In2CdSe4 (I-42m, no. 121) | phonons at Γ and the response to a field (r²SCAN+rVV10) | relative permittivity εr (static, AMSET input): 10.3 | ħω_po: 22 meV
CuV2(PO4)3 (R-3c) | r²SCAN+U | computed VBM–CBM gap: 0.43 eV
AlPO4 (I-4) | r²SCAN+rVV10 | atomic volume: 14.7 A^3/atom [experiment: volume = 12.94 Å³/atom (diffraction)]
HfTe5 (Cmcm, no. 63) | vdW-DF-cx | calculated density: 6.96 g/cm³ | signed distance to the hull of all other phases (positive above): 0 meV/atom | DOS at EF: 0.09 per eV per atom [experiment: density = 6.858 g/cm³ (X-ray lattice constants)]
BiBa3O (Pm-3m, no. 221) | r²SCAN+rVV10, with independent particles | k_film(193 nm): 1.27 | n (film, λ = 193 nm): 1.06
RbTl2NbO4 (Imm2) | DFT-HSE06 | computed VBM–CBM gap: 3.83 eV
AlPtMn (P6_3/mmc, no. 194), (10-13) surface plane | DFT-r2SCAN | γ_surf: 1.55 J/m2
In3TaO7 (P-1) | DFT-HSE06 | computed lowest direct bandgap: 3.23 eV | calculated density: 7.80 g/cm³ | signed distance to the hull of all other phases (positive above): 106 meV/atom
chalcopyrite AlLiTe2 | Boltzmann equation in r²SCAN | coherence fraction κC/(κP + κC) at 300 K from r2SCAN BTE calculations: 1.00 % | r2SCAN anisotropy ratio (max/min) of the lattice thermal conductivity κL at 300 K: 1.35 | lattice thermal conductivity along the least conductive direction at 300 K (r2SCAN): 6.39 W m⁻¹ K⁻¹ | r2SCAN average phonon linewidth-to-frequency ratio at 300 K: 1.1 % | Tr(κL)/3 at 300 K from DFT (r2SCAN) and the Boltzmann transport equation: 7.14 W m⁻¹ K⁻¹
AlHg2CuS4 (I-4, no. 82) | MPB, on r²SCAN with the gap of HSE06 | minimum center-to-center spacing of two waveguides at a wavelength of 1310 nm: 1172 nm
GaS (R-3m, no. 166) | a photodiode's simulation (drift-diffusion, with HSE06's gap and AMSET on r²SCAN's bands) | product of 3 dB bandwidth and QE: 0.00 GHz
InCdSbTe (Pmm2, no. 25) | HSEsol | computed lowest direct bandgap: 0.58 eV | computed fundamental gap including spin–orbit effects: 0.42 eV | calculated density: 5.79 g/cm³ | signed distance to the hull of all other phases (positive above): 61 meV/atom